Relaxed structures from a DFT study of Hf on Mg's site in MgF2 (P42/mnm)

They can include metastable forms and reference structures, such as a clean host or a free molecule. Learned potentials proposed many of the starting structures, and made any amorphous part.

A periodic cell (F52HfMg25), relaxed in HSE06 with forces of up to 0.12 eV/Å left:
78
Lattice="9.2388 0 -3.0447 0 4.6194 -9.1341 4.6194 9.2388 0" pbc="T T T"
F 8.322 10.113 -10.681
F 10.209 12.982 -10.692
Mg 6.951 6.916 -10.647
F 10.169 8.352 -10.622
Mg 11.513 11.513 -10.623
F 8.4 5.531 -10.537
Mg 4.644 9.236 -9.167
Mg 4.653 4.611 -9.132
F 6.051 6.007 -9.123
F 10.657 6.017 -9.136
F 1.39 6.19 -9.143
F 7.832 7.832 -9.118
F 3.242 7.865 -9.147
Mg 9.195 9.263 -9.117
F 6.116 10.502 -9.141
F 10.617 10.635 -9.114
F 8.134 12.265 -9.145
F 12.367 12.504 -9.097
Hf 4.827 13.72 -9.132
Mg 9.177 4.659 -8.961
F 12.943 10.209 -7.718
Mg 6.944 11.591 -7.667
F 5.552 3.754 -7.563
F 3.713 5.553 -7.627
Mg 6.914 6.948 -7.583
Mg 11.534 6.933 -7.622
Mg 2.361 6.999 -7.586
F 5.502 8.302 -7.634
F 10.121 8.314 -7.621
F 8.33 10.135 -7.565
F 3.714 10.156 -7.638
Mg 11.509 11.567 -7.598
F 8.307 5.559 -7.504
F 0.768 3.609 -7.278
F 7.844 3.208 -6.074
F 3.213 3.252 -6.106
Mg 4.614 4.644 -6.082
F 6.01 6.039 -6.064
F 10.629 6.003 -6.104
F 7.836 7.845 -6.062
F 3.233 7.867 -6.071
F 12.38 7.879 -6.128
Mg 9.243 9.228 -6.081
Mg 4.648 9.262 -6.149
F 6.068 10.614 -6.105
F 10.666 10.614 -6.082
Mg 9.229 4.61 -6.028
F 13.021 10.149 -4.688
Mg 2.322 2.315 -4.602
Mg 6.944 2.297 -4.563
F 5.543 3.702 -4.579
F 10.182 3.73 -4.555
F 3.721 5.551 -4.56
Mg 11.52 6.889 -4.603
F 5.525 8.342 -4.637
F 10.155 8.314 -4.557
F 8.364 10.167 -4.56
F 0.895 3.705 -4.493
F 8.334 5.525 -4.535
Mg 6.931 6.937 -4.542
Mg 4.566 9.291 -3.22
F 1.429 1.409 -3.061
F 3.247 3.238 -3.089
Mg 4.659 4.627 -3.064
F 12.485 7.731 -3.057
F 6.071 1.373 -3.047
F 7.874 3.178 -3.043
Mg 9.246 4.604 -3.022
F 6.06 5.994 -3.042
F 10.636 6.013 -3.044
F 7.844 7.857 -3.029
Mg 9.251 9.243 -3.045
F 5.408 8.246 -1.859
Mg 2.377 2.369 -1.572
F 5.522 3.667 -1.55
F 3.721 5.525 -1.552
F 3.731 0.924 -1.515
Mg 6.943 6.961 -1.479

A periodic cell (F52HfMg25), relaxed in DD-RSH-CAM with forces of up to 0.25 eV/Å left:
78
Lattice="9.2388 0 -3.0447 0 4.6194 -9.1341 4.6194 9.2388 0" pbc="T T T"
Mg 6.938 6.913 -10.646
F 10.154 8.334 -10.633
F 8.335 10.134 -10.646
Mg 11.495 11.493 -10.627
F 10.138 12.942 -10.647
F 8.345 5.52 -10.387
Mg 4.65 9.262 -9.157
Mg 4.621 4.628 -9.131
F 6.012 6.036 -9.12
F 10.676 6.045 -9.11
F 1.519 6.115 -9.134
F 7.822 7.839 -9.119
F 3.262 7.872 -9.138
Mg 9.222 9.226 -9.118
F 6.048 10.649 -9.14
F 10.62 10.627 -9.115
F 12.426 12.435 -9.114
F 7.85 12.454 -9.137
Mg 9.243 4.617 -8.963
F 12.958 10.155 -7.699
F 5.521 3.721 -7.614
F 3.73 5.535 -7.601
Mg 6.927 6.932 -7.603
Mg 2.372 6.98 -7.585
F 5.536 8.347 -7.634
F 10.142 8.33 -7.607
F 3.718 10.147 -7.63
F 8.333 10.143 -7.606
Mg 11.534 11.547 -7.604
Mg 6.939 11.569 -7.609
F 8.328 5.524 -7.522
F 0.915 3.723 -7.342
F 3.249 3.21 -6.08
F 7.819 3.216 -6.088
Mg 4.637 4.619 -6.086
F 6.033 6.025 -6.088
F 10.638 6 -6.098
F 7.845 7.83 -6.091
F 3.24 7.854 -6.081
Mg 9.241 9.238 -6.091
Mg 4.647 9.257 -6.144
F 6.057 10.641 -6.089
F 10.631 10.649 -6.096
Mg 9.233 4.596 -6.034
F 12.968 10.14 -4.834
F 5.55 8.331 -4.654
Mg 2.347 2.31 -4.575
Mg 6.939 2.288 -4.568
F 5.548 3.713 -4.572
F 3.737 5.525 -4.57
Mg 2.32 6.928 -4.565
Mg 6.951 6.922 -4.575
Mg 11.506 6.871 -4.594
F 10.148 8.317 -4.58
F 8.358 10.136 -4.562
F 0.921 3.7 -4.482
F 10.163 3.708 -4.547
F 8.341 5.506 -4.546
Mg 4.635 9.242 -3.213
F 1.453 1.423 -3.069
F 3.256 3.23 -3.062
Mg 4.657 4.628 -3.06
F 6.052 6.017 -3.062
F 3.204 7.812 -3.065
F 7.869 7.818 -3.063
F 6.025 1.401 -3.041
F 7.835 3.204 -3.038
Mg 9.229 4.594 -3.021
F 10.615 5.983 -3.042
F 12.354 7.738 -3.044
Mg 9.254 9.226 -3.049
F 5.542 8.34 -1.795
Mg 2.382 2.357 -1.553
F 3.737 0.911 -1.532
F 5.544 3.719 -1.533
F 3.725 5.521 -1.544
Mg 6.939 6.943 -1.536
Hf 4.637 9.233 -0.008
